First-principles data

Task: estimate the PBEsol+DMFT result for Ni5CoS8 in F-43m.
Answer: largest local d moment surviving at long times in the paramagnet 0.239 μB, maximum equal-time d-shell moment 1.539 μB and quasiparticle mass enhancement factor m*/mb 1.279

Task: estimate the r2SCAN result for Cd3Be2SSe4 in I-4m2 (-1.5% biaxial strain in the (001) plane).
Answer: atomic volume 22.7 Å³/atom

Q: What does r2SCAN give for MoMnAs2 in Pmn21 (spins 90° spiral)?
A: The D(E) averaged from about 0.4 eV below to about 0.4 eV above EF is 0.604 states/eV per atom and the highest spin moment of any atom is 3.405 μB.

Q: What does N12 give for Zr2V4Mo2Si3Ge in C2?
A: The D(E) averaged from about 0.4 eV below to about 0.4 eV above EF is 1.006 states/eV per atom.

Task: estimate the PBEsol result for GeSi7 in Cm (+1.6% biaxial strain in the (010) plane, other dimensions held).
Answer: calculated E_gap 0.39 eV

Q: What does r2SCAN+rVV10 give for C5FeS5 in C2/c?
A: The calculated density is 1.858 g cm⁻³, the mean NN distance is 1.564 Å, the lattice parameter a is 13.31 Å, the b is 7.454 Å, the lattice parameter c is 10.69 Å and the conventional unit cell angle β is 111.5 °.

Q: What does GAM give for Ge7Se6Te in C2/m (at 3 GPa)?
A: The atomic volume is 24.6 Å³/atom.

Q: What does PBEsol give for FeRuP4 in P2/m (-1% biaxial strain in the (001) plane)?
A: The strain-induced change in total energy is 4.123 meV atom⁻¹ and the ⟨σ∥⟩ (tension positive) is -4.990 GPa.

Q: What does r2SCAN give for VFe2Ni5 in I4/mmm (remark: doubtful)?
A: The shear sound speed (polycrystalline) is 3.469 km/s and the θD^el is 514.7 K.

Task: estimate the r2SCAN result for GaFe3 in Immm.
Answer: net magnetization 1.91 μB per atom

Q: What does MACE-MPA-0+D3(BJ) (machine-learned potential) give for IrRbS2 in P-3m1?
A: The modulus of rigidity (Hill average) is 43.87 GPa, the polycrystalline Young's modulus (Hill) is 111.1 GPa, the C11 is 156.9 GPa, the C12 is 55.38 GPa, the C13 is 42.56 GPa and the C33 is 125.1 GPa.

Task: estimate the HSE06 result for Ni7Co2Fe3 in C2 (-2% biaxial strain in the (001) plane).
Answer: net magnetization 1.54 μB per atom

Task: estimate the r2SCAN+rVV10 result for C6H11F6N2P in P21/c (at 2 GPa).
Answer: electron effective mass 3.35 m_e

Q: What does r2SCAN+rVV10 give for BaRh2P2 in I4/mmm?
A: The D(E) averaged from about 0.2 eV below to about 0.2 eV above EF is 0.663 states/eV per atom.

Task: estimate the r2SCAN result for RhFeMnGe in F-43m (-2.4% biaxial strain in the (111) plane).
Answer: calculated E_gap 0.00 eV

Q: What does evGW0@r2SCAN give for ZnAg2GeS2Se2 in Fmm2 (on the lattice of Ag2CdGeS2Se2)?
A: The calculated E_gap is 0.88 eV.

Task: estimate the TASK result for GaBN2 in P-6m2 (at 3 GPa) (remark: doubtful).
Answer: hole conductivity effective mass (directional harmonic mean) 0.523 m_e

Q: What does r2SCAN+rVV10 give for L12 Mn3Ge in Pm-3m?
A: The D(E) averaged from about 0.2 eV below to about 0.2 eV above EF is 0.606 states/eV per atom, the mean magnitude of the group velocity on the Fermi surface is 2.823 10⁵ m/s, the spin polarization around the Fermi energy is -45.23 % and the highest spin moment of any atom is 3.178 μB.
Measurements on it find an ordered moment of 0.87 μB (powder, for Mn, saturation magnetisation per Mn).

Task: estimate the r2SCAN+SOC result for Ag4Ba2SrCaBi4 in C2/m.
Answer: D(E) averaged from about 0.4 eV below to about 0.4 eV above EF 0.086 states/eV per atom

Q: What does PBEsol give for SnRuLa3 in Pm-3m (at 2 GPa)?
A: The D(E) averaged from about 0.2 eV below to about 0.2 eV above EF is 0.569 states/eV per atom.

Task: estimate the HSE06 result for rutile SnO2 in P42/mnm (+2.25% shear strain between [110] and [001]) (remark: doubtful: two programs disagree under PBEsol).
Answer: calculated minimum direct band gap 2.897 eV
When unstrained SnO2 (rutile, P42/mnm) is measured, the band gap is 3.7 eV.

Task: estimate the PBEsol result for PdCo4Ni2 in R3m.
Answer: net magnetization 1.18 μB per atom

Q: What does GAM give for Ba2OTe in P4/nmm (-1% biaxial strain in the (001) plane)?
A: The hole conductivity effective mass (directional harmonic mean) is 0.570 m_e, the median ħω of optical transitions is 4.912 eV, the strain-induced change in total energy is 2.141 meV atom⁻¹ and the ⟨σ∥⟩ (tension positive) is -0.918 GPa.

Q: What does r2SCAN give for Cu2NbVO6 in R3 (-4.5% uniaxial strain along [0001])?
A: The lattice parameter a is 5.142 Å, the lattice parameter c is 13.52 Å, the calculated density is 5.906 g cm⁻³, the mean NN distance is 1.889 Å, the shortest center-to-vertex distance in the Cu coordination polyhedron is 2.024 Å and the longest Cu–X distance (X = first-shell neighbor) is 2.264 Å.

Q: What does HSE06+BSE give for ZnN6 in C2?
A: The binding energy of the lowest zero-momentum exciton is 2.288 eV.

Q: What does WC give for Al3PtNi2 in P3m1?
A: The D(E) averaged from about 0.2 eV below to about 0.2 eV above EF is 0.498 states/eV per atom.

Q: What does PET-MAD-S 1.6 (machine-learned potential) give for Y8Te3 in R-3m?
A: The atomic volume is 32.3 Å³/atom.

Q: What does PBEsol+DMFT give for Ni7Cr in P4/mmm?
A: The largest local d moment surviving at long times in the paramagnet is 1.204 μB, the maximum equal-time d-shell moment is 2.409 μB and the quasiparticle mass enhancement factor m*/mb is 1.933.

Q: What does HSE06 give for K2SiAsP in Ima2 (-1.6% uniaxial strain along [001])?
A: The lattice parameter a is 6.242 Å, the b is 13.23 Å, the lattice parameter c is 6.867 Å, the calculated density is 2.486 g cm⁻³, the mean NN distance is 2.727 Å and the shortest center-to-vertex distance in the As coordination polyhedron is 2.371 Å.

Task: estimate the MS0 result for SnAu2Cu2 in P3m1 (remark: doubtful).
Answer: D(E) averaged from about 0.2 eV below to about 0.2 eV above EF 0.353 states/eV per atom

Q: What does B1WC give for SPF3 in Pnma?
A: The calculated minimum direct band gap is 4.264 eV.

Task: estimate the r2SCAN result for Ni2SnSb in P-6m2 (+2.25% biaxial strain in the (11-20) plane).
Answer: strain along the (11-20) plane normal -2.333 %